First-principles data

## Mg6AlB3S12 (Pm)
DFT-PBE results
remark: doubtful
orientationally averaged effective hole mass (harmonic average): 1.118 mₑ

## Ga2NAs (P3m1), neutral As interstitial, 36-atom cell
DFT-PBE results
maximum change in position of a host atom: 1.069 Å

## TiTaAl2 (Cmmm)
DFT-PBEsol results
length of lattice vector a: 5.595 Å
b-axis lattice constant: 8.172 Å
lattice constant c: 2.806 Å

## polar orthorhombic ZrO2
PBE0 results
theoretical widest DOS gap near the Fermi level EF: 6.282 eV
theoretical electronic gap between occupied and empty levels: 6.282 eV
measured: ZrO2 (P21/c): band gap 5.5 eV

## VMoN2 (11-20) surface (P63/mmc), d_slab = 4.2 Å
DFT-r2SCAN results
γ_surf: 2.83 J/m²

## TaVNb4N6 (P-62m)
DFT-r2SCAN results
ρ_calc: 9.063 g/cm3
average nearest-neighbour interatomic distance: 2.185 Å
length of lattice vector a: 5.060 Å
lattice constant c: 5.681 Å
avg. distance from Ta to its 6 NNs: 2.195 Å
avg. distance from V to its 6 NNs: 2.165 Å

## Ba2TiZrO6 (P4/mmm)
MACE-MPA-0 (machine-learned potential) results
average volume per atom: 14.3 Å³/atom

## MoSi2, film with its surfaces parallel to the (100) planes, approx. thickness 8 Å, V instead of the outermost Mo
DFT-PBEsol results
density of states N(E) averaged over approximately EF ± 0.2 eV: 0.609 states/eV per atom
spin polarisation in the vicinity of the Fermi level: 6.69 %
maximum atom-resolved spin moment: 1.064 μB

## 2H-SiGe, V_{Ge}^{0} center, 36-atom simulation cell, Ge-rich chemical potentials
DFT-r2SCAN results
formation enthalpy: 3.72 eV

## NbGe2 (P3212), neutral Nb vacancy, 27-atom cell
WC results
density of states N(E) averaged over approximately EF ± 0.4 eV: 0.364 states/eV per atom

## LiAgCo2O4 (C2/m)
DFT-PBEsol results
remark: without LO-TO splitting
highest optical phonon frequency at Γ: 557 cm^-1

## Al3GaAs4 (P-43m)
PET-OMAD-S+D3(BJ) (machine-learned potential) results
average volume per atom: 22.2 Å³/atom